compound & symmetry & case & functional & remark & result & experiment \\
\hline
WGeSi & I4mm, No. 107 & - & MACE-MPA-0 (machine-learned potential) & - & volume 14.4 Å³/atom & - \\
zirconium platinum selenide Zr3PtSe8 & P-3m1, No. 164 & at 1.5 GPa & rVV10 & without LO-TO splitting & top optical phonon 253 cm-1 & - \\
magnesium molybdenum bromide MgMoBr6 & R-3, No. 148 & - & r²SCAN & - & lowest optical phonon at the zone centre (negative if imaginary) 67.94 cm⁻¹ & - \\
scandium gallium aluminum oxide ScGaAl2O6 & R3m, No. 160 & - & HSE & - & theoretical smallest direct gap 4.917 eV & - \\
Mg2SiGeP3Bi & P1, No. 1 & - & r2SCAN+SOC & - & hole mass (harmonic mean over directions) 0.284 m_e; energy of mixing from Mg2Si2P3Bi and Mg2Ge2P3Bi in the C2 structure -0.991 meV/atom & - \\
Hg2MnZnS2Se2 & P1, No. 1 & +1.5% biaxial strain in the (001) plane & r²SCAN & - & lattice constant a 4.170 Å; lattice constant b 7.246 Å; lattice constant c 7.819 Å; density 6.131 g/cm³; mean distance to the nearest neighbour 2.477 Å; shortest distance from Zn to its first shell of neighbours 2.383 Å & - \\
zirconium boride Zr3B4 & Immm, No. 71 & - & GGA-PBEsol & - & bulk modulus 203 GPa & - \\
Fe-Pt compound FePt3 & P4/mmm, No. 123 & - & LDA & - & net moment 0.00 μB/atom & Fe0.25Pt0.75 (alloy, Fm-3m): saturation moment per atom = 0.94 μB (4.2 K, magnetization) \\